1. Hf₂FeIn (110) (space group P4/mmm), film 4.3 angstroms in thickness: mBEEF (remark: doubtful: it includes the strain energy of another functional's geometry) specific surface energy 1.45 J m⁻²
2. HfPo (space group P6₃/mmc): DFT (PBEsol) atomic volume 24.6 Å³ per atom; vs expt.: volume = 23.95 Å³/atom (diffraction)
3. Pd₂AgZn (space group P4/mmm): DFT (PBEsol) N(E) within ~0.4 eV of E_F 0.253 states/eV per atom
4. Ti₃Ni₂Si₄ (001) (space group C2/m), film 6.8 angstroms in thickness: r²SCAN+rVV10 N(E) within ~0.2 eV of E_F 0.690 states/eV per atom
5. SrPd₂InSi (100) (space group P4/nmm), film 8.7 angstroms in thickness: HISS N(E) within ~0.2 eV of E_F 0.537 states/eV per atom
6. LaRhSn (space group P-62m), (10-10) surface, 19.3 Å film: DFT (r2SCAN) E_vac − E_F 2.65 eV
7. HfAg₃ (space group P4/nmm), Hᵢ⁰, calculated in a cell of 32 atoms: DFT (r2SCAN) N(E) within ~0.4 eV of E_F 0.332 states/eV per atom
8. ordered In₀.₅Al₀.₅P₀.₅Sb₀.₅ (space group Pmm2), Cd_In (site 3 of 3), 1/6 substitution: vdW-DF (remark: doubtful) total spin magnetic moment of the cell 0.000 μB, highest spin magnetic moment among all atomic sites 0.000 μB